threefold-coordinated oxygen vacancy in polar HfO₂ at Δμ(O) = −1.5 eV / VASP (PBEsol, Makov-Payne) / relaxation energy of the first electron: 1.01 eV / optical depth of the first electron: 2.86 eV / correlation energy U: 0.431 eV / binding energy: 0.000 eV
Y2Ni6In in I41/amd / r²SCAN / volume: 14.6 Å³/atom
YAgTe₂ in P4̄2₁m, #113 / r²SCAN / volume: 29.9 Å³/atom
PdTaNbS₆ in Cm, #8 / r²SCAN+rVV10 / volume: 19.5 Å³/atom
H|Ge4|H at +0.8% strain with 18×10¹² holes per cm² / r²SCAN / Stark shift of the gap: -34 meV / gate voltage: -1.43 V
Pa3Bi in I4/mmm / r²SCAN+rVV10 / net magnetic moment: 0.00 μB/atom
CuInSe2, doped with 10^20.7 cm⁻³ Cd, grown at 650 °C with anion share 1 and copper share 0.75 / VASP (PBEsol) (remark: a lower limit) / log10 of the solubility per cm³: 21.50
Si: the Si(001) surface with 1 Cl, 1 F and 2 H added, structure 809bd2 / our DFT code (PBEsol) / energy from the start: -2.58 eV
Ba₂Sb in I4/mmm, #139, (001) face / r²SCAN+rVV10 / surface energy: 0.45 J/m2
GdNiAl₄Ge₂ in R3̄m, #166 / r²SCAN (remark: the magnetic order is undecided) / largest atomic moment: 7.05 μB / magnetisation: 0.00 T / size of the spin polarisation at Fermi level: 0.0 % / lead of parallel spins over the best other order: -2 meV per magnetic atom; vs lab value: saturation moment per atom 0.8413 μB (polycrystal, in a saturating field, 3 K, VSM magnetisation at 80 kOe)
LiPbBr₃ in R3c, #161 / r²SCAN+rVV10 / volume: 28.7 Å³/atom
Cu₂As in P4/nmm, #129, (001) face / PBE / surface energy: 0.58 J/m2
MgAuGa in P6̄2m, #189 / r²SCAN / net magnetic moment: 0.00 μB/atom
10^19.6 cm⁻³ Mg-doped CuAlO₂ from growth at 350 °C, Cu share 1 and anion share 1 / our DFT code (r²SCAN) (remark: an upper limit) / log10 of the compensating charge per cm³: 12
CuMoO₄-III / r²SCAN / volume: 11.1 Å³/atom; vs lab value: volume 11.13 Å³/atom (diffraction)
hexagonal MgB₂ / PBE / net magnetic moment: 0.00 μB/atom
SnI₂ in P3̄m1, #164 / HSE06+D3 / theoretical least direct gap: 2.18 eV / density: 5.33 g/cm³ / energy above competing phases: -193 meV/atom; vs lab value: SnI2 (layered 2H-PbI2 type (1T) monolayer, P-3m1): band gap 2.94 eV (monolayer, film, scanning tunnelling spectroscopy); SnI2 (monoclinic, C2/m): density 5.21 g/cm³
KZnP in P6₃/mmc, #194 / r²SCAN / formation energy: -0.59 eV/atom
Rh3In4Ge3 in R-3m, (10-11) surface / RPBE / adsorption energy of C by RPBE: 3.48 eV / adsorption energy of CH3 by RPBE: 0.96 eV / adsorption energy of C less that of CH3 by RPBE: 2.52 eV
Ni₃Cu₂Sb₆ in P3̄m1, #164 / r²SCAN / formation energy: -0.09 eV/atom
La3Ni7B2 in R-3m / r²SCAN / volume: 14.1 Å³/atom
LuHSe in P4/nmm, #129 / HSE06 / theoretical least direct gap: 0.90 eV
PuCo₃ in C2/m, #12 / r²SCAN / largest atomic moment: 4.90 μB / magnetisation: 0.25 T / size of the spin polarisation at Fermi level: 74 % / lead of parallel spins over the best other order: -148 meV per magnetic atom
ThSi in Cmcm, #63 / PBE / volume: 24.3 Å³/atom; vs lab value: ThSi (Pnma): volume 24.08 Å³/atom (diffraction)
H–Si(O)(O)–O–Si(CH2)–CH3 dimers at +0.5% strain / PBE / strain and crowding energy: 1.76 eV per dimer
Na₄CO₄ in C2/c, #15, F on the O site / the study of a defect in HSE06 (on r²SCAN's structures) / donor level below the conduction-band bottom, by HSE06: 0.37 eV / defect's deepest level by HSE06, from the nearer band edge: 0.37 eV
Mg₂Pt₂SnSi in P2₁/m, #11 / r²SCAN / volume: 17.8 Å³/atom
VV (q = 0) in 3C-SiC with one back Sn and strain components (+1.5%, −2%, −0.5%) / VASP (PBE) / zero-field splitting D: 1576 MHz / rhombic splitting E: 109 MHz
BaTiF₆ in R3̄m, #166 / LDA / volume: 13.3 Å³/atom
Bi₂ScO₄Br in P4/mmm, #123, Pb on the Bi site / r²SCAN, against HSE06's band edges / dopant acceptor level above the valence-band top: 0.59 eV / defect's deepest level, from the nearer band edge: 0.59 eV
ordered Ba₀.₅Sr₀.₅Al₂ in Imm2, #44 / r²SCAN / density: 3.51 g/cm³ / energy above competing phases: 13 meV/atom / cohesive energy: 3.32 eV/atom / states at Fermi level: 0.13 per eV per atom
ZrSiSe in P4/nmm, #129 / r²SCAN+rVV10 / formation energy: -1.24 eV/atom